{"compound": "Zr2CoSi2 (zirconium cobalt silicide)", "space_group": "C2/m", "system": "uniaxial strain ε = -3% along [100]", "method": "r²SCAN", "remark": "without LO-TO splitting", "highest zone-center phonon [cm-1]": 424}
{"compound": "ordered Cd0.25Hg0.75Se0.5S0.25Te0.25", "space_group": "Cm", "method": "Stillinger-Weber (force field)", "remark": "without LO-TO splitting", "highest zone-center phonon [cm-1]": 330}
{"compound": "ordered AlSnSe1.5S0.5", "space_group": "Fmm2", "system": "uniaxially strained by -4.5% along [010], zero transverse strain", "method": "PET-OMat-S (machine-learned potential)", "remark": "without LO-TO splitting", "highest zone-center phonon [cm-1]": 435}
{"compound": "CsZnGaF6 (cesium zinc gallium fluoride)", "space_group": "P312", "system": "same cell size and shape as CsZnAlF6", "method": "GGA-PBEsol", "remark": "without LO-TO splitting", "highest zone-center phonon [cm-1]": 510}
{"compound": "3R-WSe2", "method": "rVV10", "remark": "without LO-TO splitting", "highest zone-center phonon [cm-1]": 287, "experiment": "WSe2 (P63/mmc): highest zone-centre phonon = 310 cm⁻¹ (resonant Raman scattering)"}
{"compound": "CdPbAsSb", "space_group": "Cc", "method": "SevenNet-0 (machine-learned potential)", "remark": "without LO-TO splitting", "highest zone-center phonon [cm-1]": 182}
{"compound": "ordered CsNbTe0.5S0.5Se2", "space_group": "P1", "method": "r²SCAN", "remark": "without LO-TO splitting", "highest zone-center phonon [cm-1]": 413}
{"compound": "gamma′-TiCo3", "system": "biaxially strained by +2.4% in the (110) plane, cell otherwise fixed", "method": "MEAM (force field)", "remark": "without LO-TO splitting", "highest zone-center phonon [cm-1]": 269}